According to DFT (r2SCAN), PbSn (R-3m) has a mean atomic volume of 29.4 A^3/atom.
At the WC level, a freestanding sheet of Hf2VSe6 shows a magnetic moment per atom of 0.13 Bohr magnetons per atom.
According to DFT (LDA), a freestanding sheet of VTe2 (+0.75% in-plane uniaxial strain perpendicular to the shortest lattice vector) has a magnetic moment per atom of 0.18 Bohr magnetons per atom.
At the r²SCAN+D3(BJ) level, a freestanding sheet of PbSn3O4 (remark: doubtful) shows a VBM depth below vacuum of 5.66 eV.
According to MACE-MPA-0 (machine-learned potential), Zr2WC3 (I4/mmm) has a ΔHf of -0.54 eV/atom.
According to WC, In3NSb2 (Immm) has a calculated E_gap of 0.00 eV.
According to DFT-PBE, monoclinic Ga2O3 (+3% biaxial strain in (001), no Poisson relaxation) has an energy relative to the unstrained structure of 20.80 meV/atom and an average in-plane stress (tensile positive) of 9.907 GPa.
According to GLLB-SC, BiSbS3 (Cc) has a calculated minimum direct energy gap of 2.766 eV.
According to WC, CaHfS3 (P3m1) has a direction-averaged hole mass mh (harmonic mean) of 0.570 m_0.
At the DFT-PBEsol level, Li2TaNbO6 (R-3) (+4.5% biaxial strain in (0001), no Poisson relaxation) shows a mean distance to the closest neighbouring atom of 2.043 Å, a shortest center-to-vertex distance in the Nb coordination polyhedron of 2.004 Å and a longest Nb–neighbour distance in the first coordination sphere of 2.004 Å.
At the PET-MAD-S 1.6 (machine-learned potential) level, Zn3SeTe2 (P-3m1) (remark: without LO-TO splitting) shows an ω_max(Γ) of 153 1/cm.
According to DFT-PBE, LaCuOSe (P4/nmm) (ε_biax = -1% in the (001) plane) has a unit-cell parameter a of 4.034 Å, a c lattice constant of 8.954 Å, a crystallographic density Dx of 6.779 g/cm3, a mean distance to the closest neighbouring atom of 2.449 Å, a shortest center-to-vertex distance in the Se coordination polyhedron of 2.523 Å and a longest Se–neighbour distance in the first coordination sphere of 2.523 Å. In experiments on unstrained LaCuOSe (P4/nmm), a = 4.067, c = 8.797 Å (diffraction).